Simulation summary

Task: estimate the DFT-r2SCAN result for AgNpO4 (space group Cmmm).
Answer: atomic volume 14.6 Å³ per atom

Q: What does r²SCAN+rVV10 give for Rb5Li4CuMg2Zn3TeS9 (space group P1)?
A: The atomic volume is 22.5 Å³ per atom.

Q: What does DFT-r2SCAN give for C2SiTh (space group Cmce)?
A: The atomic volume is 14.2 Å³ per atom.

Q: What does DFT-r2SCAN give for Ca4ClIIr2Mg (space group I4/mcm)?
A: The atomic volume is 25.6 Å³ per atom.

Task: estimate the DFT-r2SCAN result for CaNa4O12Os3 (space group P-6).
Answer: atomic volume 12.2 Å³ per atom

Q: What does DFT-r2SCAN give for AlH2RuTh (space group P63/mmc)?
A: The atomic volume is 13.6 Å³ per atom.

Task: estimate the B3LYP result for Bi2Si2O7 (space group P-1) (no spin).
Answer: atomic volume 14.3 Å³ per atom

Q: What does DFT-PBEsol give for B18C5N17 (space group I-4)?
A: The atomic volume is 5.9 Å³ per atom.

Q: What does DFT-HSE06 give for Ag2HfO9Si3 (space group P63/m)?
A: The atomic volume is 13.1 Å³ per atom.

Q: What does r²SCAN+rVV10 give for MoSe2 (space group P-6m2)?
A: The atomic volume is 22.6 Å³ per atom.

Task: estimate the r²SCAN+rVV10 result for Au2Ca6Cs2PbSb3 (space group P4mm).
Answer: atomic volume 32.8 Å³ per atom

Q: What does r²SCAN+rVV10 give for Ba2PtHfO6 (space group Fm-3m)?
A: The atomic volume is 13.6 Å³ per atom.

Q: What does DFT-r2SCAN give for IrNi2Ta (space group I4/mmm)?
A: The atomic volume is 13.1 Å³ per atom.

Task: estimate the DFT-r2SCAN result for LiZn3InS5 (space group P1).
Answer: atomic volume 20.8 Å³ per atom

Task: estimate the DFT-r2SCAN result for B10Hf7N2 (space group R-3m).
Answer: atomic volume 10.2 Å³ per atom

Task: estimate the DFT-HSE06 result for Mg3MoN4 (space group I-43m).
Answer: atomic volume 10.0 Å³ per atom

Q: What does r²SCAN+rVV10 give for CLiN2Rb (space group P4/nmm)?
A: The atomic volume is 16.0 Å³ per atom.

Task: estimate the DFT-r2SCAN result for Co12Zn3InN3 (space group Amm2).
Answer: atomic volume 10.8 Å³ per atom

Q: What does r²SCAN+D4 give for As2S11 (space group P1)?
A: The atomic volume is 26.1 Å³ per atom.

Q: What does DFT-r2SCAN give for Sc3ZrN (space group Pm-3m)?
A: The atomic volume is 19.1 Å³ per atom.

Task: estimate the DFT-r2SCAN result for GeVW4 (space group I4/mmm).
Answer: atomic volume 15.9 Å³ per atom

When NaAl(CO3)(OH)2 (Imma) is measured, the volume is 9.84 Å³/atom (diffraction).
Task: estimate the DFT-r2SCAN result for NaAl(CO3)(OH)2 (space group Imma).
Answer: atomic volume 9.7 Å³ per atom

Task: estimate the DFT-r2SCAN result for K2Cu2TiS4 (space group P42/mcm).
Answer: atomic volume 21.9 Å³ per atom

Q: What does r²SCAN+rVV10 give for ordered Hg0.5Cd0.5Te0.2S0.8 (space group Pmc21)?
A: The atomic volume is 26.9 Å³ per atom.

Q: What does SCAN give for HfO4W (space group P21/c)?
A: The atomic volume is 11.5 Å³ per atom.

Q: What does DFT-r2SCAN give for C4Hf2NbW (space group R-3m)?
A: The atomic volume is 11.5 Å³ per atom.

Q: What does r²SCAN+rVV10 give for AgBaLiS4Sn (space group I-4)?
A: The atomic volume is 24.0 Å³ per atom.

Q: What does r²SCAN+D4 give for C3Y8 (space group R-3m)?
A: The atomic volume is 25.0 Å³ per atom.

Task: estimate the DFT-r2SCAN result for Nb5O15Sr4 (space group C2/m).
Answer: atomic volume 13.4 Å³ per atom

Q: What does DFT-r2SCAN give for ordered Hf0.5Zr0.5NI0.5Br0.5 (space group P21/m)?
A: The atomic volume is 20.9 Å³ per atom.

Task: estimate the DFT-r2SCAN result for CoFe2 (space group P4/mmm).
Answer: atomic volume 11.5 Å³ per atom

Q: What does DFT-r2SCAN give for RhIr8 (space group I4/mmm)?
A: The atomic volume is 14.1 Å³ per atom.